Calculated properties

compound; symmetry; system; method; remark; result; observed
ScGe2BiTe5; P3m1; -; r2SCAN+rVV10; -; harmonic mean of the directional hole effective masses 0.208 m_0; -
CTe₂; #60; under 0.5 GPa pressure; evGW0@r2SCAN; -; calculated minimum direct band gap 1.851 eV; -
hexagonal WC; -; -0.75% (112̄0) biaxial strain; r2SCAN+SOC; -; average volume per atom 10.3 Å^3/atom; unstrained WC (P-6m2): volume 10.38 Å³/atom (300 K, diffraction)
Cd₅Hg₂Te₇; #160; -; Stillinger-Weber (force field); without LO-TO splitting; highest optical phonon frequency at Γ 202 1/cm; -
KAlSe₂; #122; under 2 GPa pressure; DFT-HSE06; -; calculated band-gap energy 3.80 eV; -
MoNi₃; #47; -; DFT-HSE06; -; lowest q = 0 optical phonon frequency ν_opt (minus sign if imaginary) 117.6 1/cm; -
PbSi8C; R3m; -; PET-OMat-S (machine-learned potential); -; "elastic stiffness coefficient c44 26.98 GPa; ν_VRH 0.342; longitudinal acoustic velocity (polycrystalline average) 5.460 km/s; vt (polycrystal) 2.673 km/s; Debye temperature ΘD from the average sound velocity 329.5 K"; -
TaNbNi; P4/nmm; -; SevenNet-l3i5 (machine-learned potential); -; "Voigt–Reuss–Hill shear modulus 43.35 GPa; modulus of elasticity (Hill average) 122.1 GPa; elastic stiffness coefficient c11 260.4 GPa; elastic stiffness coefficient c12 197.1 GPa; elastic stiffness coefficient c13 199.5 GPa; elastic stiffness coefficient c33 298.6 GPa"; -
SrCoNiP₂; #22; I4̄m2 ordered phase; DFT-r2SCAN; -; "lattice parameter a 5.378 angstrom; length of lattice vector b 5.379 angstrom; cell parameter along the c axis 11.51 angstrom; mass per unit volume 5.328 g/cm^3; mean nearest-neighbor separation 2.420 angstrom"; -
KUCuTe₃; #63; -; DFT (LDA); -; heat of formation -0.58 eV/atom; -
H₅NCl₂; #44; under +5.4% shear between [010] and [001]; HSE06+D3; doubtful; harmonic mean of the directional hole effective masses 1.791 m_0; -
SiGeO4; I-4; -; optB86b-vdW; -; heat of formation -2.32 eV/atom; -
Ag₈In₃Sn; #160; +1% [0001] uniaxial strain; DFT-HSE06; -; "electronic density of states near the Fermi level (within about 0.4 eV) 0.305 states/eV per atom; E(ε) − E(0) 0.373 meV atom⁻¹; uniaxial tensile stress (negative in compression) 0.707 GPa"; -
H₄MnO₂Cl₂; #12; +1.5% [001] uniaxial strain; DFT-r2SCAN; not the ground state; "longest H–neighbour distance in the first coordination sphere 0.976 angstrom; average lateral strain -0.377 %"; -
RhAg₂Cu₃; #156; -; DFT-PBEsol; -; heat of formation 0.14 eV/atom; -
Rh₄Zn₃Sb; #139; -; PET-MAD-S 1.6 (machine-learned potential); -; heat of formation -0.50 eV/atom; -
Fe2Ni9As; P4/mmm; at 7.5 GPa; DFT-r2SCAN; -; magnetic moment per atom 0.96 μ_B/atom; -
Hf₃NiC; #63; -; BEEF-vdW; -; electronic density of states near the Fermi level (within about 0.2 eV) 0.682 states/eV per atom; -
Cr₃Ni; #223; -0.5% (001) biaxial strain; DFT-PBEsol; -; average volume per atom 10.9 Å^3/atom; -
Ta₅VSi₄; #83; -; optPBE-vdW; -; electronic density of states near the Fermi level (within about 0.2 eV) 0.668 states/eV per atom; -
In2ScAl2N5; I-4m2; on the lattice of In2GaAl2N5; DFT-r2SCAN; -; CBM effective mass 0.26 m_0; -
Cd₂Al₂SiGeO₈F₂; #5; -2.4% [010] uniaxial strain; DFT-HSE06; -; average volume per atom 10.9 Å^3/atom; -
CdPbMg₂O₄; #25; -; rev-vdW-DF2; -; median optical transition energy 5.348 eV; -
Rb₂VBr₂I₄; #139; -; WC; doubtful: it includes the strain energy of another functional's geometry; heat of formation -1.17 eV/atom; -
InGa₃PNAs₂; #25; -; DFT-r2SCAN; -; average volume per atom 20.0 Å^3/atom; -
Hf5Bi4; I4/m; -; MS0; doubtful: it includes the strain energy of another functional's geometry; heat of formation -0.21 eV/atom; -
AgC₂N₃; #62; under 6 GPa pressure; DFT-HSE06; -; calculated minimum direct band gap 4.877 eV; -
C₂H₃P; #36; -; vdW-DF2; -; average volume per atom 14.3 Å^3/atom; -
Mg2Cd2SSe3; P3m1; -; DFT-PBEsol; -; CBM effective mass 0.14 m_0; -
Hf₂Rh₂GaAl; #187; constrained to the Ti₂Rh₂GaAl lattice; DFT-r2SCAN; -; "mean nearest-neighbor separation 2.556 angstrom; mean distance between the hafnium site and the 14 closest atoms 2.819 angstrom"; -
SrCa₄Bi₂O₂; #25; -; DFT-PBEsol; -; calculated minimum direct band gap 0.442 eV; -
Au₄AgGa; #65; -; optB86b-vdW; doubtful: it includes the strain energy of another functional's geometry; heat of formation -0.07 eV/atom; -